Calculated properties

PBEsol run on cubic TlRuBa2O6 [Fm-3m, No. 225] (remark: not the ground state) finished: isotropic shear modulus μ (Hill approximation) = 59.13 GPa, aggregate Young's modulus Y (VRH) = 154.7 GPa, elastic constant C11 = 232.4 GPa, elastic constant C12 = 85.23 GPa, elastic constant C44 = 51.06 GPa, largest atomic spin magnetic moment = 1.628 μB
HSE06 run on tetragonal ordered Nb0.75Ta0.25Mo [P4/mmm, No. 123] finished: ΔEf = -0.2 eV atom⁻¹
PBEsol run on monoclinic GaBaH5 [P2_1, No. 4] finished: V/N = 13 Å³ per atom
PBEsol run on monoclinic In2CdGeSbAs3 [Cm, No. 8], uniaxial strain ε = -1.5% along [010] (remark: without LO-TO splitting) finished: highest Γ-point phonon frequency = 249 cm^-1
PBEsol run on NbTa5C6 [P-3m1] (remark: without LO-TO splitting) finished: highest Γ-point phonon frequency = 685 cm^-1
HSE06 run on cubic Ru3Ti [Pm-3m, No. 221] (remark: doubtful: it includes the strain energy of another functional's geometry) finished: ΔEf = -0.2 eV atom⁻¹
r2SCAN run on cubic Y3MgS [Pm-3m, No. 221] finished: V/N = 29 Å³ per atom
r2SCAN+rVV10 run on orthorhombic MoVTi2N2 [Imm2, No. 44], uniaxial strain ε = -1% along [001] finished: density of electronic states g(E) within roughly 0.2 eV on either side of the Fermi level = 0.644 states/eV per atom, E_strain = 0.716 meV per atom, σ_uniaxial (tensile > 0) = -1.963 GPa
HSE06 run on trigonal ordered InP0.5As0.25Sb0.25 [P3m1, No. 156], pressurized to 2 GPa finished: calculated Eg = 0.0 eV
PBEsol run on cubic CuNbTaHf [F-43m, No. 216] finished: ρ(300 K) = 23 uOhm cm
r2SCAN+rVV10 run on trigonal RuFe2LaSr2O9 [P-3m1, No. 164] finished: net magnetic moment μ = 0.7 μB per atom
mBEEF run on hexagonal TiTaB4 [P6/mmm, No. 191] finished: V/N = 9 Å³ per atom
LDA run on rhombohedral Ag2ScNaCl6 [R3, No. 146], under biaxial strain of +0.75% in the (0001) plane finished: V/N = 22 Å³ per atom
HSE06 run on Cd5HgS2Te4 [P3m1] finished: a-axis lattice constant = 4.489 Å, c-axis length = 21.93 Å, theoretical density = 5.803 g/cm³, mean NN distance = 2.704 Å
r2SCANh run on rhombohedral NaScSSe [R3m, No. 160], lattice fixed to that of ScAgSSe finished: calculated minimum direct band gap = 3.297 eV
CHGNet 0.3.0 (machine-learned potential) run on Ba2AuIn3 [Cm], -3% biaxial strain in the (001) plane finished: V/N = 32 Å³ per atom
BEEF-vdW run on zinc blende InSb, uniaxial strain ε = +2.4% along [001] finished: E_strain = 2.181 meV per atom, σ_uniaxial (tensile > 0) = 0.811 GPa
SOGGA run on orthorhombic Hg3BeTe2S2 [Cmm2, No. 35] finished: V/N = 26 Å³ per atom
PBEsol run on SiGeO4 [Cc], +0.8% biaxial strain in the (001) plane finished: calculated minimum direct band gap = 4.617 eV
optB88-vdW run on corundum-type V2O3 finished: net magnetic moment μ = 0.8 μB per atom
PBEsol run on monoclinic KSePTe [Cc, No. 9] finished: V/N = 36 Å³ per atom
LDA run on alpha-HgS, under biaxial strain of +3% in the (0001) plane finished: calculated Eg = 1.4 eV [experiment: unstrained HgS (hexagonal, P3121): band gap = 2.0 eV (300 K)]
revTPSS run on hexagonal PtRhZr [P6_3/mmc, No. 194], lattice fixed to that of TiRhPt finished: density of electronic states g(E) within roughly 0.2 eV on either side of the Fermi level = 0.536 states/eV per atom
PBEsol run on hexagonal ordered ZrAgGa0.5Al0.5 [P-6m2, No. 187] finished: bulk modulus B = 119 GPa
r2SCAN run on tetragonal RuTi2Ta2 [I4/mmm, No. 139] finished: elastic constant C33 = 197.2 GPa, elastic constant C44 = 102.6 GPa, VRH Poisson's ratio = 0.324, longitudinal sound speed in the polycrystalline material = 4.919 km s⁻¹, speed of sound (shear waves, polycrystal) = 2.508 km s⁻¹, Debye temperature from elastic constants = 327.8 K
r2SCAN run on rhombohedral GaHg3La4 [R-3m, No. 166] finished: theoretical density = 8.770 g/cm³, mean NN distance = 3.292 Å, a-axis lattice constant = 5.473 Å, c-axis length = 26.87 Å, ⟨d⟩ from the Hg site to its 8 NNs = 3.377 Å
PBEsol run on TiAuAl2 [P4/mmm] finished: elastic constant C13 = 94.01 GPa, elastic constant C33 = 205.9 GPa, elastic constant C44 = 81.01 GPa, directionally averaged bare plasma frequency = 4.693 eV, in-plane Drude plasma frequency = 4.505 eV, c-axis Drude plasma frequency = 5.050 eV
r2SCAN run on hexagonal NbTi2C2Si [P-6m2, No. 187] finished: V/N = 12 Å³ per atom
r2SCAN run on orthorhombic PbSnGe2 [Pmc2_1, No. 26], under biaxial strain of -0.8% in the (001) plane finished: calculated Eg = 0.0 eV
PBEsol run on tetragonal AuTaHf2 [P4/mmm, No. 123] finished: product of resistivity and electron mean free path in the ab plane = 7.559 10⁻¹⁶ Ω m², ρλ along the c-axis = 10.92 10⁻¹⁶ Ω m²
PBEsol run on alpha-Ge3N4, uniaxial strain ε = +1.2% along [11-20] finished: lowest zone-center optical phonon frequency (negative if imaginary) = 111.5 cm^-1, ⟨ε∞⟩ = 5.218, directionally averaged long-wavelength refractive index = 2.284 [experiment: unstrained Ge3N4 (Fd-3m): refractive index = 2.4 (Brillouin scattering combined with laser ultrasonics)]
PBEsol run on tetragonal Al7Sr2Mg [P-4m2, No. 115], lattice fixed to that of MgLa2Al7 (remark: doubtful) finished: density of electronic states g(E) within roughly 0.2 eV on either side of the Fermi level = 0.254 states/eV per atom